First-principles data

With r²SCAN, we obtain for AgGeSn2Ta2TiZn (space group P4) a formation energy per atom of -0.12 eV atom⁻¹.
Calculations on GeSc2Se5 (space group P1) with r2SCAN+rVV10 yield a formation energy per atom of -1.33 eV atom⁻¹.
Calculations on GeO2Zr2 (space group P-1) with r²SCAN yield a formation energy per atom of -2.52 eV atom⁻¹.
With r2SCAN+rVV10, we obtain for CdMoTe2 (space group Cm) a formation energy per atom of -0.33 eV atom⁻¹.
With r2SCAN+rVV10, we obtain for Pb3Y5 (space group P6_3/mcm) a formation energy per atom of -0.76 eV atom⁻¹. When it is measured, the formation enthalpy is -518.4 kJ/mol, or -0.6716 eV/atom (high-temperature direct synthesis calorimetry).
Calculations on BiLaO5Ru (space group P2_1/c) with r2SCAN+rVV10 yield a formation energy per atom of -2.06 eV atom⁻¹.
With r2SCAN+rVV10, we obtain for BiInSe5W (space group P-1) a formation energy per atom of -0.54 eV atom⁻¹.
With r²SCAN, we obtain for NiP8V (space group P-31c) a formation energy per atom of -0.32 eV atom⁻¹.
With r2SCAN+rVV10, we obtain for Cu5Te2F (space group P21/c) a formation energy per atom of -0.35 eV atom⁻¹.
Calculations on As3Cd5InSb2 (space group Cc) with HSE06+D3 yield a formation energy per atom of -0.08 eV atom⁻¹.
With r2SCAN+rVV10, we obtain for HgWI6 (space group P-1) a formation energy per atom of -0.18 eV atom⁻¹.
With r²SCAN, we obtain for MgSc2S4 (space group C2/m) a formation energy per atom of -2.00 eV atom⁻¹.